Computed values

Q: What does rev-vdW-DF2 give for ZnSnS2 (P4mm, #99) (lattice parameters set to CdSnS2 values)?
A: The electronic density of states near the Fermi level (within about 0.2 eV) is 0.248 states/eV per atom and the average Fermi velocity is 3.876 10⁵ m/s.

Q: What does PBEsol give for zinc-blende GaSb (F-43m) (+1% uniaxial strain along [001])?
A: The theoretical band gap is 0.00 eV.
Experiment gives unstrained GaSb (zinc blende, F-43m) a band gap of 0.72 eV (300 K, optical absorption).

Task: estimate the r2SCAN result for CoNi2Cu (P3m1) (remark: doubtful: it includes the strain energy of another functional's geometry).
Answer: formation enthalpy 0.05 eV/atom

Task: estimate the LDA result for HgZnSSe (R3m) (+2% biaxial strain in the (0001) plane).
Answer: lowest q = 0 optical phonon frequency ν_opt (minus sign if imaginary) 33.26 cm-1

Q: What does PBEsol give for MnCoPdNi (Pmmm, #47)?
A: The electronic density of states near the Fermi level (within about 0.2 eV) is 1.234 states/eV per atom, the average Fermi velocity is 2.397 10⁵ m/s, the spin polarization near E_F is -9.66 % and the highest spin moment of any atom is 3.060 μ_B.

Task: estimate the PBEsol result for ordered Ga0.5Al0.5As0.5Sb0.5 (R3m, #160).
Answer: theoretical band gap 0.41 eV

Task: estimate the PBE result for InGa2P3 (P3m1) (-2.4% biaxial strain in the (11-20) plane).
Answer: lattice strain perpendicular to the (11-20) planes 1.535 %

Q: What does PBE+D3(BJ) give for HgMg2SeTe2 (P3m1, #156) (+1.2% isotropic strain within the (0001) plane)?
A: The elastic strain energy is 1.865 meV/atom and the average in-plane stress (σ_xx + σ_yy)/2 (tensile > 0) is 0.819 GPa.

Task: estimate the B3LYP result for LaAgO2 (R-3m, #166).
Answer: theoretical E_g^dir 4.803 eV

Task: estimate the PBE result for Ga5AlP6 (R3).
Answer: theoretical band gap 1.40 eV

Task: estimate the MACE-MPA-0 (machine-learned potential) result for VSi4C4Sn (Imm2, #44).
Answer: lowest q = 0 optical phonon frequency ν_opt (minus sign if imaginary) -48.87 cm-1

Task: estimate the PET-OMAD-S (machine-learned potential) result for 2H delafossite copper(I) gallium oxide (under biaxial strain of +1% in the (11-20) plane, other dimensions fixed).
Answer: elastic strain energy 3.046 meV/atom and average in-plane stress (σ_xx + σ_yy)/2 (tensile > 0) 4.361 GPa

Q: What does PBE give for Ca2AsCl (P3m1, #156) (remark: doubtful)?
A: The conduction-band effective mass is 0.34 m_0.

Task: estimate the GFN1-xTB (tight binding) result for Ti8CN3 (C222).
Answer: average volume per atom 12.4 Å3/atom

Task: estimate the PBEsol result for Sn2CN4 (Aea2, #41).
Answer: conduction-band effective mass 0.60 m_0

Q: What does PBEsol give for ordered Hf0.5Ti0.5O2 (I-4m2, #119)?
A: The average volume per atom is 12.6 Å3/atom.

Q: What does PBEsol give for MnRuPt3Ni3 (P4mm, #99) (+3% isotropic strain within the (001) plane)?
A: The magnetic moment is 0.98 μB per atom.

Task: estimate the LDA result for potassium trifluorostannate(II) (Pm-3m, #221).
Answer: theoretical band gap 1.47 eV

Q: What does LDA give for a two-dimensional structure of nickelous oxide?
A: The mean nearest-neighbour (NN) spacing is 1.848 Å, the geometric thickness (center to center of the outermost atoms) is 0.730 Å, the a is 3.623 Å and the Ni-site bond length averaged over the 4 nearest neighbours is 1.848 Å.

Q: What does PBE give for CuAu3 (Pm-3m)?
A: The average volume per atom is 16.8 Å3/atom.
When it is measured, the volume is 15.58 Å³/atom (diffraction).

Task: estimate the r2SCAN result for NbMoN2 (P-3m1).
Answer: electronic density of states near the Fermi level (within about 0.2 eV) 0.393 states/eV per atom

Task: estimate the revPBE result for Ti3Fe6Sn2C (P-3m1) (remark: doubtful: it includes the strain energy of another functional's geometry).
Answer: formation enthalpy 0.20 eV/atom

Q: What does PBEsol give for ordered Ge0.75Si0.25 (P-6m2, #187)?
A: The average volume per atom is 22.1 Å3/atom.

Q: What does PBE give for HfSi (Cmmm)?
A: The formation enthalpy is -0.45 eV/atom.
Experimentally, HfSi (Pnma) has a formation enthalpy of -34 kcal/mol (298 K, listed as formation energy).